First-principles data

Calculations on Ca6 Li2 Zn1 in Fmmm with DFT-r2SCAN yield a mean atomic volume of 33.5 Å³ per atom.

When YPO4 (I41/amd) is measured, the volume is 11.87 Å³/atom (diffraction). With DFT-HSE06, we obtain for xenotime yttrium phosphate in I4<sub>1</sub>/amd a mean atomic volume of 12.0 Å³ per atom.

Calculations on ordered Sr<sub>0.25</sub>Ca<sub>0.75</sub>O in Pm-3m with DFT-r2SCAN yield a mean atomic volume of 14.7 Å³ per atom.

With DFT-r2SCAN, we obtain for Ca5 F1 Ge3 in I4/mcm a mean atomic volume of 24.0 Å³ per atom.